Within r²SCAN+U, monoclinic Mn₃Ga₂O₈ [C2/m, #12] is found to have an electric field gradient (EFG) V_zz at gallium nuclei of -2.34 ×10²¹ V/m², an asymmetry parameter of the electric field gradient at Ga of 0.90, an unsigned quadrupole coupling constant (QCC) of Ga of 9.69 MHz and a highest-frequency Ga NQR line of 5.46 MHz.
Within r²SCAN+U, MnTi4(PO4)6 [R-3] is found to have a C15 of -0.9 GPa.
YMnRuGe2 [I-4m2] was studied in r2SCAN, where its C11 equals 199 GPa, its C12 equals 91.7 GPa, its C13 equals 87.1 GPa, its C33 equals 204 GPa, its C44 equals 77.7 GPa and its C66 equals 80.8 GPa.
BaCu2Sb4 [Fddd] was studied in r²SCAN+rVV10, where its Fermi-level density of states g(E_F) in the presence of SOC equals 0.29 per eV per atom.
Within r2SCAN, Rb2K3TcO6 [C2/m] is found to have a r2SCAN gap without SOC of 1.92 eV.
Y4GeSiC [Cmcm] was studied in r2SCAN, where its spectral reflectance R(λ) at 450 nm equals 40 %, its spectral reflectance R(λ) at 550 nm equals 47 %, its spectral reflectance R(λ) at 633 nm equals 46 % and its spectral reflectance R(λ) at 650 nm equals 46 %.
hexagonal CaMg₂Al₆O₁₂ [P-6, #174] was studied in r²SCAN shifted to the HSE06 gap, where its ordinary index n_o at 589 nm (E ⊥ c) equals 1.75 and its real part of the refractive index for E ∥ c at 589 nm equals 1.73.
Within r²SCAN shifted to the HSE06 gap with spin–orbit coupling, Th2NpN5 [C2/c] is found to have a n_∞ of 2.97, an ion-clamped dielectric constant of 8.81, a n at 589 nm of 3.36, a Δn(λ → ∞) of 0.162, an optical anisotropy Δn (589 nm) of 0.202 and an E_onset (direct absorption, α = 1/μm) of 1.69 eV.
tetragonal SrAgP [I4₁md, #109] was studied in r2SCAN, where its volume equals 24 Å3/atom. In the lab, SrAgP (P63/mmc) shows a volume of 23.09 Å³/atom (diffraction).
Within r²SCAN+rVV10, rock-salt NpBi is found to have a C_abs/V of a small sphere in water (400–700 nm) of 11 μm²/μm³ and a C_abs/V of a small sphere in water (700–1350 nm) of 5.0 μm²/μm³.
hexagonal Zr₄W₃ [P6/mmm, #191] was studied in r2SCAN, where its average Bader volume of Zr equals 17.4 Å3 and its average Bader volume of W equals 22.8 Å3.
Within r²SCAN+rVV10, monoclinic CsBaPSe₄ [P2₁/m, #11] is found to have a b-axis hole effective mass of 0.40 m₀ and a m_h* along a of 2.3 m₀.